Computed values

r2SCAN meta-GGA gives monoclinic Ba3Al2P4 [C2/c, #15] a shear modulus of 22 GPa and an elastic modulus of 57 GPa.
r2SCAN meta-GGA predicts that hexagonal Sn5W8O22 [P63/m, #176] has a Λ_50 at 300 K (phonon BTE, r2SCAN) of 78.3 nm, an isotope-pure κ_ph at T = 300 K, averaged over directions (BTE, r2SCAN) of 3.75 W m⁻¹ K⁻¹ and a r2SCAN BTE 4ph share of heat-carrying phonon scattering at T = 300 K of 10.7 %.
Experimentally, YSi2 (P6/mmm) has a volume of 17.53 Å³/atom (diffraction). r2SCAN meta-GGA predicts that ThSi2-type YSi2 [I41/amd] has a volume per atom of 19.2 Å³ per atom.
r2SCAN+rVV10 gives orthorhombic Au4HgIn3 [Pmm2, #25] a magnetic moment per atom of 0.00 Bohr magnetons per atom.
r2SCAN+U gives triclinic LuWO4 [P-1, #2] (temperature: 300) a lattice thermal conductivity along the c axis at 300 K (BTE, r2SCAN+U) of 4.96 W m⁻¹ K⁻¹.
r2SCAN+rVV10 predicts that tetragonal Na2MgGeTe4 [I-4, #82] has a volume per atom of 33.8 Å³ per atom.
r2SCAN meta-GGA predicts that orthorhombic Bi24O33(AsO4)2 [P222, #16] has a magnetic moment per atom of 0.00 Bohr magnetons per atom.
Boltzmann equation in r2SCAN predicts that monoclinic Sc2GeTe4 [C2/m, #12] (temperature: 300) has a r2SCAN BTE lattice thermal conductivity at 300 K, averaged over x, y and z of 0.96 W m⁻¹ K⁻¹, a r2SCAN phonon thermal conductivity κ_ph in the direction of poorest heat conduction at 300 K of 0.67 W m⁻¹ K⁻¹, a max-to-min anisotropy ratio of the phonon thermal conductivity at 300 K from r²SCAN BTE calculations of 1.91, an average phonon broadening relative to mode frequency at 300 K from the BTE with the r2SCAN functional of 7.43 % and a coherence fraction κ_C/(κ_P + κ_C) at 300 K from r2SCAN BTE calculations of 21.48 %.
When ThTi2O6 (C2/m) is measured, the formation enthalpy is -3095 kJ/mol (monoclinic (thorutite), 298 K). r2SCAN meta-GGA gives brannerite-type ThTi2O6 an enthalpy of formation of -3.62 eV per atom.
r2SCAN meta-GGA predicts that cubic SiN2 [Pa-3, #205] has a crystal density of 4.26 g/cm³, a formation energy ΔE_cp relative to the most competing phases of 375 meV/atom and an energy of cohesion of 5.37 eV per atom.
AMSET without the carriers' screening of phonons (r2SCAN's bands fitted to HSE06's, with spin-orbit coupling) gives monoclinic SiTeS [P21/c, #14] a S (AMSET, n_e = 10¹⁹ cm⁻³, T = 600 K) of -465 μV/K and a polar optical phonon scattering rate of electrons in the pure crystal at 600 K of 81.9 per ps.
Experiment gives ZrSi2 (Cmcm) a work function of 3.9 eV (approximate mid-value of reported values). r2SCAN meta-GGA predicts that a C49 ZrSi2(010) slab has an electron work function of 4.21 eV.
isotropic Eliashberg theory in r2SCAN predicts that trigonal Ti6O [P-31c, #163] has a T_c from the isotropic Eliashberg equations using r2SCAN with any SOC correction applied of 0.9 K.
Meep, on r2SCAN gives hexagonal Y3RuAl3Si2 [P-62m, #189] a wire-grid polarizer extinction ratio at 365 nm of 37.8 dB and a 365 nm transmittance as a wire-grid polarizer of 64 %.
r2SCAN meta-GGA gives the (2-1-13) surface of Ag6MoCl12 [R-3] an E_surf of 0.20 J/m2.
r2SCAN meta-GGA gives orthorhombic Ti3Co3Al [Cmcm, #63] an ω_log (r2SCAN) of 18.0 meV, a defect-free London length λ_L of 77 nm, a clean-limit coherence length (r2SCAN) of 569 nm and a λ⟨ω²⟩ (r2SCAN) of 206 meV².